compound  symmetry  system  functional  remark  E<sub>f</sub> [eV atom⁻¹]  expt.
Pt4S2SeTe5  P3m1  -  DFT-r2SCAN  doubtful: it includes the strain energy of another functional's geometry  -0.05  -
In1 Li1 O4 Sn1  Pmc2<sub>1</sub>  -  DFT-r2SCAN  -  -1.94  -
ordered PbHg<sub>3</sub>Se<sub>0.5</sub>S<sub>0.5</sub>Te<sub>3</sub>  R3m  -  DFT-PBEsol  -  -0.12  -
ordered Sc<sub>0.4</sub>In<sub>0.4</sub>Al<sub>0.2</sub>N  R3m  -  DFT-PBEsol  -  -0.99  -
Cl1 Hg1 N1 Zn1  P3m1  -  PET-OMat-S+D3(BJ) (machine-learned potential)  -  0.06  -
Ba2 Cu2 La1 O7 Tl1  Pmm2  -  DFT-PBEsol  -  -1.94  -
Al1 In1 S3  C2/m  -  DFT-PBEsol  -  -0.80  -
ordered CaZr<sub>0.5</sub>Ti<sub>0.5</sub>O<sub>3</sub>  Fm-3m  -  DFT-r2SCAN  -  -3.44  -
chromium disulfide (CrS<sub>2</sub>)  Fd-3m  input structure in space group R-3m  rev-vdW-DF2  -  -0.66  -
Bi1 Sb1 Se3  R3m  -  PET-OMat-S+D3(BJ) (machine-learned potential)  -  -0.34  -
Ni1 Sn1 Te4 Tl2  I-42m  -  DFT-PBEsol  -  -0.08  -
ZrMn6Al3As3  P-6m2  -  PET-OMat-S (machine-learned potential)  -  -0.35  -
C1 Hf1 N2 Ti2  P3m1  -  DFT-r2SCAN  -  -1.68  -
Sr2Ir2O5  P4/mmm  -  LAK  doubtful: it includes the strain energy of another functional's geometry  -1.75  -
ordered In<sub>0.25</sub>Ga<sub>0.75</sub>Se<sub>0.75</sub>S<sub>0.25</sub>  P3m1  -  PBE+D3(BJ)  -  -0.56  -
ordered AlAs<sub>0.25</sub>P<sub>0.25</sub>Sb<sub>0.5</sub>  P1  -  DFT-PBE  -  -0.32  -
Ge1 Sc2 Te4  -  ultrathin sheet  optB88-vdW  -  -0.90  -
Li2AgSn  Fm-3m  -  PET-MAD-S 1.6 (machine-learned potential)  -  -0.30  -
Au2B3  P63/mmc  -  DFT (LDA)  doubtful: it includes the strain energy of another functional's geometry  0.69  -
ZrNbO4  P4/mmm  -  DFT-PBE  doubtful: it includes the strain energy of another functional's geometry  -2.76  -
α-Ta5Si3  I4/mcm  -  DFT-PBE  -  -0.61  formation enthalpy -334.9 kJ/mol
ordered Ba<sub>0.5</sub>Ca<sub>0.5</sub>HfO<sub>3</sub>  P4mm  P4mm chemical order, 33% hetero-pairs  DFT-r2SCAN  doubtful: it includes the strain energy of another functional's geometry  -3.66  -
Ga1 N4 Sc2 Y1  C2/m  -  DFT-r2SCAN  doubtful: it includes the strain energy of another functional's geometry  -1.55  -
Al1 B5 N5 P1  P3m1  -  PET-OMAD-S+D3(BJ) (machine-learned potential)  -  -0.47  -
antifluorite magnesium silicide  -  -  DFT-PBEsol  -  -0.16  formation enthalpy -67 kJ/mol
Al4SbAs3  Amm2  -  DFT (LDA)  -  -0.36  -
Ge1 Pb1 Sn2  Pmm2  -  MS2  doubtful: it includes the strain energy of another functional's geometry  0.15  -
SrSbFeMnO6  R3  -  DFT-PBE  -  -1.69  -
Na4Au2CTe  Amm2  -  DFT-PBEsol  -  -0.01  -
NdMn5In  C2/m  -  DFT-PBE  -  0.08  -
Bi2 Ca1 Co1 Ni1  I-4m2  -  MACE-MPA-0 (machine-learned potential)  doubtful: it relaxed to a cell whose proportions differ from the given one's by over 8%  -0.06  -
Bi1 C2 Ga1 Sc6  P4/mmm  -  DFT-PBEsol  -  -0.75  -